RbSrAs (P4/nmm) was studied in r2SCAN, where its net moment equals 0.00 μB per atom.

As measured, BeCo (Pm-3m) has a volume of 8.85 Å³/atom (diffraction). B2 BeCo was studied in r2SCAN, where its volume equals 8.5 Å³ per atom.

Within r2SCAN, tetragonal BBaLaO4 (P-421m) is found to have a strain at the best simple match to Ge(001) that keeps its symmetry of 2.9 %.

tetragonal HMn3Si (P4mm) was studied in r2SCAN, where its largest atomic moment equals 2.55 μB, its magnetisation equals 0.00 T, its size of the spin polarisation at Fermi level equals 0.0 % and its lead of parallel spins over the best other order equals -12 meV per magnetic atom.

tetragonal Cu3Ga4Mn5Ni8 (I4mm) (transition: Curie) was studied in PBE force theorem, mean field, where its mean-field Curie temperature by the force theorem equals 723 K.

Within HSE06, orthorhombic Cl3CsLi2 (Immm) is found to have a calculated band gap of 6.73 eV.

trigonal As4Ca2FeMg3 (P3m1) was studied in r2SCAN, where its density equals 3.75 g/cm³ and its cohesive energy equals 3.49 eV/atom.

Within HSE06, rhombohedral CrMoO3 (R-3) is found to have a largest atomic moment of 2.40 μB and a magnetisation of 0.00 T.

Within PBEsol+DMFT at 600 K, cubic O4SiV2 (Fd-3m) (double counting: following, kelvin: 600) is found to have a magnetic ions' share of the states at the poorer edge of the gap by DMFT, taken as 0 if there is no gap or a wide band sets it of 87 %.

Within r2SCAN, inverse Heusler Mn2NiSn is found to have an energy of formation of -0.11 eV per atom.

CrVO3 (R3c) was studied in r2SCAN+U, where its volume equals 9.9 Å³ per atom.

Within r2SCAN, tetragonal BaGeMgO4 (I-4) is found to have a strain at the best simple match to Ge(001) that keeps its symmetry of 0.8 %.

Within r2SCAN+U, tetragonal Cl4Mn2O (I41/amd) is found to have a net moment of 0.00 μB per atom.

Within r2SCAN+U, rhombohedral Cr3O6W (R-3) is found to have a volume of 10.2 Å³ per atom.

BaFeON (P21) was studied in r2SCAN, where its volume equals 16.6 Å³ per atom.

tetragonal Al7Co6Mn7 (P4/mmm) was studied in r2SCAN, where its volume equals 12.3 Å³ per atom.

Within r2SCAN, tetragonal CrO (P4/mmm) is found to have a volume of 12.2 Å³ per atom.

Within r2SCAN, HfOsP (P-62m) (wavelength: 633, thickness: 10) is found to have a chroma C* of 2, a share of sunlight that a flat surface absorbs of 49 %, a share of daylight that a film 10 nm thick passes of 24 % and a width of the hyperbolic range of photon energy of 0.00 eV.

Within r2SCAN, full-Heusler AlCo2Fe is found to have a volume of 11.3 Å³ per atom.

Heusler Co2SiTi was studied in r2SCAN, where its volume equals 11.7 Å³ per atom.

tetragonal AlBa2F7 (P42/m) was studied in DD-RSH-CAM with spin-orbit coupling, where its calculated excess of the least direct gap over the band gap by DD-RSH-CAM equals 0.00 eV.

Within r2SCAN, tetragonal HSeY (P4/nmm) is found to have an energy of formation of -1.56 eV per atom.

Within r2SCAN, hexagonal CaOSeZn (P63mc) is found to have a density of 4.45 g/cm³, an energy above competing phases of 27 meV/atom and a cohesive energy of 4.24 eV/atom.

orthorhombic K2MnTe2 (Ibam) was studied in r2SCAN, where its density equals 3.54 g/cm³, its energy above competing phases equals -39 meV/atom and its cohesive energy equals 2.99 eV/atom.